Calculated properties

When W6SiAs [Pm-3] is calculated with PBEsol, the lowest optical-branch frequency at the BZ center (negative for an imaginary mode) is 84.06 cm^-1, the electron-phonon mass enhancement parameter λ is 0.731 and the mean free path l_e of conduction electrons at room temperature is 4.018 nm.

When YBiO3 [R-3] is calculated with r²SCAN, the calculated minimum vertical band gap is 3.167 eV. Measurements on YBiO3 (defective fluorite-type cubic, Fm-3m) find a smallest direct gap of 3.6 eV (film, spectroscopic ellipsometry and optical transmission).

We ran HSE06 on BaCaSiBi [Pmmm] and found that its compression modulus is 36 GPa.

When Al₃GaSbAs₃ [R3m] (uniaxial strain ε = -2.4% along [11̄00]) is calculated with r²SCAN, the E_strained − E_unstrained is 4.909 meV per atom and the uniaxial normal stress (compression negative) is -2.673 GPa.

We ran LDA on Sr2SiGeN4 [I-4] (remark: doubtful: it includes the strain energy of another functional's geometry) and found that its SrGeN₂–SrSiN₂ mixing energy (I4̄2d endmembers as reference) is 3.951 meV per atom.

When SnKP [P3m1] is calculated with PBEsol (remark: doubtful), the total (electronic + ionic) dielectric constant is 12.2.

We ran PBEsol on YScCTe [P63mc] (on the lattice of YScCSe) and found that its ab-plane electron-phonon resistivity at room temperature is 23.51 μΩ·cm, its phonon-limited resistivity along the c axis at room temperature is 70.29 μΩ·cm, its electron-phonon mass enhancement parameter λ is 0.222 and its mean free path l_e of conduction electrons at room temperature is 10.65 nm.

When Zn₃SSeTe [Imm2] is calculated with MVS, the hole effective mass (harmonic mean over directions) is 0.373 m_0.

We ran PBEsol on TaZrP [P6̄2m] (remark: without LO-TO splitting) and found that its ω_max(Γ) is 420 cm^-1.

We ran MACE-MPA-0 (machine-learned potential) on InGa2BSb4 [Pm] (+3% biaxial strain in the (001) plane) (remark: without LO-TO splitting) and found that its ω_max(Γ) is 412 cm^-1.

We ran r²SCAN+SOC on Co₂YP₂ [I4/mmm] ((100) in-plane biaxial strain of -2.4%) and found that its net magnetic moment μ is 0.31 μB/atom.

When rutile TiO₂ is calculated with LDA, the calculated band gap is 1.78 eV. In the lab, TiO2 (P42/mnm) shows a band gap of 3.02 eV (rutile).

We ran PET-MAD-S 1.6 (machine-learned potential) on NaRbTeBr₆ [P312] (remark: without LO-TO splitting) and found that its ω_max(Γ) is 206 cm^-1.

When Hf2S4Br3Cl [P1] is calculated with rVV10, the cell volume per atom is 25.6 Å³ per atom.

We ran r²SCAN+D4 on InGa₃PBi₃ [Amm2] and found that its E_form is 0.01 eV per atom.

When AuW₅ [Cmmm] is calculated with PBEsol, the E_form is 0.26 eV per atom.

We ran PBEsol on MgSrNH [R3m] and found that its cell volume per atom is 14.9 Å³ per atom.

We ran r²SCAN+SOC on ZnHg₂Cd₂S₅ [Cm] and found that its cell volume per atom is 24.2 Å³ per atom.

When Cs₃F₂Br [P3̄m1] (under biaxial strain of -4.5% in the (101̄0) plane, other dimensions fixed) is calculated with HSE06+BSE, the binding energy E_bind of the lowest momentum-direct exciton is 0.781 eV, the excitation energy of the lowest-lying bright excitonic state is 4.962 eV and the n_BSE(589 nm) is 1.742.

We ran MACE-MPA-0 (machine-learned potential) on PtNaO₆I [P312] and found that its elastic tensor component C44 is 15.38 GPa, its ν_VRH is 0.245, its aggregate compressional wave velocity V_P is 3.752 km s⁻¹, its transverse elastic wave velocity in the polycrystal is 2.180 km s⁻¹ and its Debye temperature derived from elastic moduli is 299.3 K.

When Ag₂PtY₃ [P4/mmm] is calculated with LDA, the electronic DOS in a window of about ±0.4 eV centered on the Fermi energy is 0.746 states/eV per atom.

We ran r²SCAN on HfTe [Pnma] (remark: without LO-TO splitting) and found that its ω_max(Γ) is 175 cm^-1.

When TiRu2RhAl2 [Cmmm] is calculated with WC, the electronic DOS in a window of about ±0.2 eV centered on the Fermi energy is 0.412 states/eV per atom.

We ran PET-MAD-S 1.6 (machine-learned potential) on ZnMg₆O₇ [R3̄m] and found that its lowest optical-branch frequency at the BZ center (negative for an imaginary mode) is 93.84 cm^-1, its direction-averaged lattice contribution to the thermal conductivity at room temperature is 14.79 W/mK, its κ_lat ⊥ c at room temperature is 17.72 W/mK, its κ_L,c(300 K) is 8.938 W/mK and its average lattice thermal conductivity of the isotopically pure crystal at room temperature is 15.71 W/mK.